Calculated properties

With r²SCAN, we obtain for a neutral Ti monovacancy (next to 6 N) in monoclinic Ti5CN4 in C2/m, No. 12 (periodic cell with 30 atoms) a density of states within about 0.4 eV of the Fermi level of 0.299 states/eV per atom. Calculations on a neutral C interstitial in Al in Fm-3m (27-atom cell) with GGA-PBEsol yield a density of states within about 0.4 eV of the Fermi level of 0.400 states/eV per atom. With LAK, we obtain for an O dopant on a B site in alpha-MoB2 (sublattice concentration 1/16) a density of states within about 0.4 eV of the Fermi level of 0.448 states/eV per atom. With r²SCAN, we obtain for a neutral C vacancy in Cr2GaC MAX phase in P63/mmc (32-atom cell) a density of states within about 0.4 eV of the Fermi level of 0.710 states/eV per atom. With SCAN, we obtain for polydymite (Ni3S4) a density of states within about 0.4 eV of the Fermi level of 0.509 states/eV per atom. Calculations on a Ge dopant on a Si site in 1H-CaAlSi (sublattice concentration 1/8) with GGA-PBE yield a density of states within about 0.4 eV of the Fermi level of 0.356 states/eV per atom. With TPSS, we obtain for a Ge dopant on a Sb site in rhombohedral InAlNSb in R3m, No. 160 (sublattice concentration 1/7) (remark: doubtful) a density of states within about 0.4 eV of the Fermi level of 0.226 states/eV per atom. With DFT-LDA, we obtain for an Al dopant on a Si site in cubic CoNi3Si8 in Pm-3m, No. 221 (dopant: Al, 6.25%) a density of states within about 0.4 eV of the Fermi level of 0.176 states/eV per atom. With GGA-PBE, we obtain for TaMoN in P4/nmm a density of states within about 0.4 eV of the Fermi level of 0.287 states/eV per atom. With DFT-LDA, we obtain for fluorite-type CoSi2 in Fm-3m a density of states within about 0.4 eV of the Fermi level of 0.339 states/eV per atom. Calculations on a Ge dopant on a C site in rhombohedral HfZrCN in R3m, No. 160 (sublattice concentration 1/7) with GGA-PBEsol yield a density of states within about 0.4 eV of the Fermi level of 0.252 states/eV per atom. Calculations on monoclinic Mo3Al3Si2Ge in C2, No. 5 with GGA-PBE yield a density of states within about 0.4 eV of the Fermi level of 0.462 states/eV per atom and an energy of mixing from MoAlGe and MoAlSi in the P3212 structure of 3.807 meV/atom. Calculations on CdAg in R-3m with r2SCAN+rVV10 yield a density of states within about 0.4 eV of the Fermi level of 0.254 states/eV per atom. With GGA-PBEsol, we obtain for a Ni dopant on a Si site (next to 6 Co, 1 Pt and 6 Si) in rhombohedral Co3PtSi4 in R3, No. 146 (dopant: Ni, 25%) a density of states within about 0.4 eV of the Fermi level of 0.935 states/eV per atom, a spin polarisation near the Fermi level of -18.75 %, a net spin moment of the cell of 1.116 μB and a largest spin moment on one atom of 0.317 μB. With GGA-PBEsol, we obtain for Cl substituting for C in V2InC in P63/mmc (under +1.5% of biaxial strain in the (0001) plane (on the ordered crystal's own axes), 25% Cl) a density of states within about 0.4 eV of the Fermi level of 0.833 states/eV per atom, a spin polarisation near the Fermi level of 9.53 %, a net spin moment of the cell of 2.054 μB and a largest spin moment on one atom of 0.837 μB. With rSCAN, we obtain for cubic Co in Fm-3m, No. 225 a density of states within about 0.4 eV of the Fermi level of 0.752 states/eV per atom, a spin polarisation near the Fermi level of -66.42 % and a largest spin moment on one atom of 1.862 μB. In the lab, Co (cubic close-packed (fcc), nanocrystalline, Fm-3m) shows an ordered moment of 1.8 μB (film, 21.6 nm, for Co, 300 K, SQUID magnetometry).